Calculated properties

compound; space group; case; theory; remark; result; experiment
PbNa2GeO4; I222; -; r²SCAN; -; harmonic mean of the directional hole effective masses 1.272 m0; -
C10H10O4S2; P-1; external pressure of 8 GPa; HSE06+BSE; -; "binding energy of the lowest zero-momentum exciton 0.797 eV; refractive index n at 589 nm with electron-hole interaction 2.178"; -
Fe2PtNiN; P4/mmm; external pressure of 5 GPa; HSE06; -; theoretical band gap 0.00 eV; -
Ru3Ni; Pmm2; -1.5% isotropic strain within the (001) plane; vdW-DF-cx; -; "average DOS within approximately ±0.2 eV of the Fermi level 1.030 states/eV per atom; Fermi velocity averaged over the Fermi surface 3.395 10⁵ m/s"; -
Sr2Mg2ZnIn3Si4; Cm; -; PET-OMat-S (machine-learned potential); -; bulk modulus B 46 GPa; -
KLiZnS2; I-4m2; in the RbLiZnS2 lattice; PBEsol; -; "⟨dNN⟩ 2.601 Å; average nearest-neighbor distance at the 20-coordinate K site 3.724 Å"; -
SnGe5; Cm; at 1 GPa; r²SCAN; -; V/N 24.4 Å³ per atom; -
Cd4Mg3S2Se5; R3m; -; PBEsol; -; V/N 20.7 Å³ per atom; -
Ta2B; I4/mcm; -; PET-OMAD-S (machine-learned potential); -; V/N 13.4 Å³ per atom; volume = 13.56 Å³/atom (diffraction)
In6GaAlN8; P3m1; (0001) plane strained biaxially by +2.4%, remaining dimensions unchanged; PET-OMat-S (machine-learned potential); -; "ΔE vs. the undeformed cell 15.97 meV/atom; average in-plane stress (tensile positive) 6.839 GPa"; -
Zn2Hg2STe3; P3m1; -; HSE06; -; conduction-band effective mass 0.06 m0; -
CrTi2NbN4; R3m; -; PBEsol; -; magnetic moment per atom 0.24 Bohr magnetons per atom; -
GeHfO3; Pm-3m; external pressure of 12 GPa; r²SCAN; -; conduction-band effective mass 0.29 m0; -
Ba2Ag3Se2P2; I4/mmm; -; r²SCAN; -; average DOS within approximately ±0.2 eV of the Fermi level 0.196 states/eV per atom; -
C6H12N3OP; R3m; external pressure of 8 GPa; r2SCAN+D3(BJ); -; harmonic mean of the directional hole effective masses 1.876 m0; -
WGaBr6; F-43m; in the WGaCl6 lattice; HSE06; -; theoretical band gap 0.00 eV; -
D019 Fe3Ge; -; ↑↑↓↓ spin order; LDA; -; "average DOS within approximately ±0.4 eV of the Fermi level 1.205 states/eV per atom; largest on-site spin moment 1.765 μB; energy relative to the FM-initialized state 48.87 meV per Fe atom"; Fe3Ge (hexagonal kagome, Mn3Sn type, P63/mmc): ordered moment = 2 μB (for Fe)
HfPtO4; Cmmm; started as Cmmm; LDA; doubtful: it includes the strain energy of another functional's geometry; E_form -2.32 eV/atom; -
PtSe2; R-3m; -; r2SCAN+rVV10; -; "unit-cell edge length a 3.713 Å; c lattice constant 33.27 Å; density ρ 8.854 g/cm³; ⟨dNN⟩ 2.513 Å"; PtSe2 (P-3m1): density = 9.53 g/cm³
TiTe3; P21/m; +1.5% uniaxial strain along [100]; r2SCAN+D3(BJ); -; "d_max from Te to its first coordination shell 3.363 Å; mean transverse normal strain -0.210 %"; -
NaIF; I4/mmm; -; B1WC; -; theoretical band gap 1.24 eV; -
stannite-type Cu2HgSnS4; -; -; r²SCAN; -; V/N 21.3 Å³ per atom; -
TiSnPt2S8; C2/m; -; LDA; doubtful: it includes the strain energy of another functional's geometry; E_form -0.69 eV/atom; -
Hf3TiBi2As2; P3m1; -; r²SCAN; -; E_form -0.72 eV/atom; -